[DFT-PBE] Sn₃Cu₁₂Sb (Pmm2): volume = 14.8 Å³ per atom
[DFT-PBE] ordered Sc₀.₅Ga₀.₅N (C2/m): volume = 10.7 Å³ per atom
[rigid-ion Morse (force field)] Ti₂MgSrO₆ (Fm-3m): volume = 11.6 Å³ per atom
[SevenNet-0 (machine-learned potential)] Na₆PBi (R-3m), +2.4% biaxial strain in the (0001) plane: volume = 26.3 Å³ per atom
[MACE-MPA-0 (machine-learned potential)] Al₂Ni₃Sb₂ (Cm): volume = 16.2 Å³ per atom
[PBE+U] Nb₂Ni₂CdO₉ (Cmc2₁): volume = 12.6 Å³ per atom
[DFT-PBEsol] β-Ga₂O₃, +1% uniaxial strain along [010]: volume = 10.8 Å³ per atom [observed: unstrained Ga2O3 (C2/m): volume 10.44 Å³/atom (273 K, diffraction)]
[CHGNet 0.3.0+D3(BJ) (machine-learned potential)] ordered Hf₀.₅Zr₀.₅O₂ (P2₁), -2.4% biaxial strain in the (001) plane: volume = 11.6 Å³ per atom
[DFT (LDA)] CsAsCl₄ (Cmmm): volume = 32.3 Å³ per atom
[DFT (r2SCAN)] ordered Ga₀.₆₂₅Al₀.₃₇₅N (P3m1): volume = 11.0 Å³ per atom
[PET-OMAD-S (machine-learned potential)] BaTe₂ (I4/mcm): volume = 37.3 Å³ per atom
[DFT-PBEsol] ZnTiBr6 (R-3): volume = 25.3 Å³ per atom